First-principles data

Within DFT-LDA, trigonal Ta₃Nb₂CN₄ [P3m1] is found to have a N(E) within ~0.2 eV of E_F of 0.293 states/eV per atom. Within r2SCAN meta-GGA, rhombohedral ordered Ga₀.₄Al₀.₆As [R3m] (under an applied pressure of 4 GPa) is found to have a calculated bandgap of 1.59 eV. orthorhombic ScIrGa₂ [Cmcm] was studied in PET-OMat-S (machine-learned potential), where its E_form equals -0.71 eV/atom. Within r2SCAN meta-GGA, cubic MgYPdAg [F-43m] is found to have an E_form of -0.54 eV/atom. tetragonal NaBaAgVSe₄ [I-4] was studied in r2SCAN meta-GGA (remark: without LO-TO splitting), where its ω_max(Γ) equals 321 cm⁻¹. Within PET-OMat-S (machine-learned potential), BePb3STe3 [R3m] is found to have a bulk modulus of 29 GPa. monoclinic K₂PbBr₄ [C2/m] was studied in rev-vdW-DF2 (remark: doubtful: it relaxed to a cell whose proportions differ from the given one's by over 8%), where its lowest Γ-point phonon frequency excluding acoustic modes (imaginary reported as negative) equals 37.59 cm⁻¹. trigonal HfWC [P31m] was studied in r2SCAN meta-GGA, where its ab-plane electron-phonon resistivity at 300 K equals 65.40 μΩ·cm, its phonon-limited resistivity along the c axis at 300 K equals 77.69 μΩ·cm, its λ_e-ph equals 0.382 and its electron mean free path λ (300 K) equals 3.950 nm. rhombohedral ordered Cd₀.₈Hg₀.₂Se [R3m] (under an applied pressure of 2 GPa) was studied in DFT (PBEsol) (remark: without LO-TO splitting), where its ω_max(Γ) equals 203 cm⁻¹. Within DFT (PBEsol), monoclinic Li₂Al₂S₃Se [C2] is found to have an ε_s of 7.1. Within DFT (PBEsol), orthorhombic In₂GaSb₃ [Cmc2₁] is found to have an E_form of -0.07 eV/atom. Within PBEsol+DMFT, hexagonal MgScRh [P-62m] is found to have a calculated bandgap of 0.00 eV. monoclinic ordered CdAs₀.₇₅P₁.₂₅ [P2] was studied in PET-OMAD-S (machine-learned potential), where its E_form equals -0.07 eV/atom. Within HSE06 hybrid DFT, Pb2ClF5 [I4mm] is found to have a calculated bandgap of 3.34 eV. Within HISS, CaLaPt4 [C2/m] is found to have a calculated bandgap of 0.00 eV. orthorhombic MnFeB₂ [Amm2] (+4.5% (001) biaxial strain, out-of-plane dimension fixed) was studied in AM05, where its net magnetic moment μ equals 0.81 μ_B/atom. Experimentally, unstrained MnFeB2 (alloy, Pnma) has a saturation moment per atom of 0.6816 μB (magnetometry).